Calculated properties

1. UAsS (I4/mmm): HSE calculated band gap 0.00 eV; vs lab value: UAsS (P4/nmm): band gap 0 eV (a metal, no gap)